{"formula": "A15 V3Ga", "sg": "Pm-3n", "xc": "r2SCAN", "remark": "doubtful", "largest spin moment on one atom [μB]": 0.439}
{"formula": "SrRuFeO6", "sg": "P-31c", "case": "-4.5% biaxial strain parallel to (0001)", "xc": "WC", "remark": "doubtful", "largest spin moment on one atom [μB]": 1.835}
{"formula": "NiC2N2SeS", "sg": "Cm", "case": "ferromagnetic alignment", "xc": "mTASK", "largest spin moment on one atom [μB]": 1.532}
{"formula": "RbFeO6I", "sg": "P312", "case": "at 5 GPa", "xc": "M08-SO", "largest spin moment on one atom [μB]": 2.277, "median energy of the optical transitions [eV]": 13.44}
{"formula": "Hf2TiVO8", "sg": "Pmmm", "xc": "HSE06", "largest spin moment on one atom [μB]": 0.984}
{"formula": "Pb2RuTaO6", "sg": "P4/mmm", "case": "+2% biaxial strain parallel to (110)", "xc": "HSE06", "largest spin moment on one atom [μB]": 0.768}
{"formula": "SrBiFeNbO6", "sg": "R3", "case": "-1.5% biaxial strain parallel to (0001)", "xc": "PBEsol+SOC", "largest spin moment on one atom [μB]": 3.560, "largest orbital moment on one atom, in size [μB]": 0.085}
{"formula": "T-phase bismuth ferrite", "case": "+1.2% uniaxial strain parallel to [110]", "xc": "HSE06", "largest spin moment on one atom [μB]": 4.085, "experiment": "unstrained BiFeO3 (rhombohedrally distorted perovskite, R3c): ordered moment 4.11 μB (single crystal, for Fe)"}
{"formula": "Mn2Hg2OF6", "sg": "Fd-3m", "xc": "PBE+U", "largest spin moment on one atom [μB]": 4.600}
{"formula": "copper molybdate (CuMoO4)", "sg": "Cmcm", "case": "+2.4% axial strain along [100] at fixed cross-section", "xc": "HSE06", "largest spin moment on one atom [μB]": 0.770, "energy relative to the unstrained cell [meV/atom]": 4.733, "uniaxial stress, positive in tension [GPa]": 5.045}
{"formula": "CuFeBr2I2", "sg": "P1", "xc": "mTASK", "largest spin moment on one atom [μB]": 3.949}
{"formula": "Ca2CoZnO2S2", "sg": "P3m1", "xc": "HSE06", "largest spin moment on one atom [μB]": 2.573, "median energy of the optical transitions [eV]": 8.374}